Calculated properties

Formula & Space group & Case & measured & Theory & Result \\
\hline
K$_{2}$Ga$_{3}$Se$_{4}$ & P$\bar{6}$m2 & - & - & r2SCAN+rVV10 & density 4.08 g/cm³; energy above competing phases 64 meV/atom; cohesive energy 3.36 eV/atom \\
wurtzite InP & P6$_{3}$mc & - & InP (P63mc): band gap = 1.42 eV (nanostructure, 300 K, photoluminescence) & HSE06 & theoretical band gap 1.44 eV \\
Cs$_{2}$SnSb$_{2}$ & Ibam & - & - & r2SCAN & theoretical band gap 0.88 eV \\
trirutile MgTa$_{2}$O$_{6}$ & - & - & - & HSE06 & net magnetic moment 0.00 μB/atom \\
CaTiO3 & R3c & - & - & r2SCAN & energy given off in reacting with ice 0.00 eV per molecule \\
Zr2Mo3Al & P63/mmc & - & - & r2SCAN & logarithmic mean energy of the phonons that couple 18.2 meV; London penetration depth without defects in r2SCAN 53 nm; coherence length without defects in r2SCAN 154 nm; spread of the superconducting gap over the Fermi surface in r2SCAN 75 %; product of λ and the phonons' mean square energy in r2SCAN 234 meV² \\
LaFeN$_{2}$ & P3$_{1}$21 & - & - & r2SCAN & largest atomic moment 2.92 μB; magnetisation 0.00 T; lead of parallel spins over the best other order -716 meV per magnetic atom \\
Ba2As & R-3m & - & - & r2SCAN+rVV10 & width of the clear window above the lowest plasmon 0.15 eV; width of the hyperbolic range of photon energy 0.39 eV; chroma C* 4; lightness L* 58; redness a* -4; yellowness b* 1 \\
Hg3GeSeS4 & P1 & - & - & r2SCAN & electron mass in the lightest direction 0.15 mₑ; electron mass in the heaviest direction 0.22 mₑ; density-of-states mass of the electrons 0.18 mₑ; electrons' distance to the next band at their edge 2.32 eV; electrons' least distance to the next band, among the states near their edge 2.17 eV; hole mass in the lightest direction 0.54 mₑ \\
LaPdSi$_{3}$ & I4mm & - & - & phonons alone in r2SCAN, at 300 K & mean free path of electrons at 300 K in r2SCAN 9.2 nm \\
LiYSbAs & P4/nmm & - & - & PBEsol & phonon-limited resistivity at 300 K along the best direction 12.59 μΩ cm; ratio of the highest to the lowest resistivity by direction 14.49; phonon-limited resistivity at 77 K by Ziman's formula 3.04 μΩ cm; rise of the phonon-limited resistivity with temperature at 300 K 0.359 % per K; Drude lifetime of the electrons at 300 K 20.4 fs; plasma energy in PBEsol 3.63 eV \\
SnI2 & Pmmn & - & - & r2SCAN & hole mass in the heaviest direction 1.11 mₑ; holes' distance to the next band at their edge 0.11 eV; electrons' least distance to the next band, among the states near their edge 0.00 eV; holes' least distance to the next band, among the states near their edge 0.00 eV; mean electron mass within the layers in r2SCAN 0.16 mₑ \\
SrGeO3 & P-1 & - & SrGeO3 (cubic perovskite, Pm-3m): smallest direct gap = 3.5 eV & HSE06 & theoretical least direct gap 5.51 eV \\
Ca$_{5}$Sb$_{2}$O$_{2}$ & Pbam & - & - & r2SCAN & net magnetic moment 0.00 μB/atom \\
Sc$_{2}$Rh$_{4}$PbBi & P4/mmm & - & - & isotropic Eliashberg theory in PBEsol & superconducting temperature by isotropic Eliashberg theory 0.0 K \\
SrHgO$_{2}$ & R$\bar{3}$m & temperature: 300 & - & Boltzmann equation in PET-OMat, on a structure that the potential relaxed and DFT didn't & share of the lattice thermal conductivity that is tunnelling between modes at 300 K by the Boltzmann equation in a learned potential 1 %; share of the heat-carrying phonons' scattering that is by four-phonon collisions at 300 K by the Boltzmann equation in a learned potential 9 %; free path beyond which half of the heat is carried at 300 K by the Boltzmann equation in a learned potential 62.5 nm \\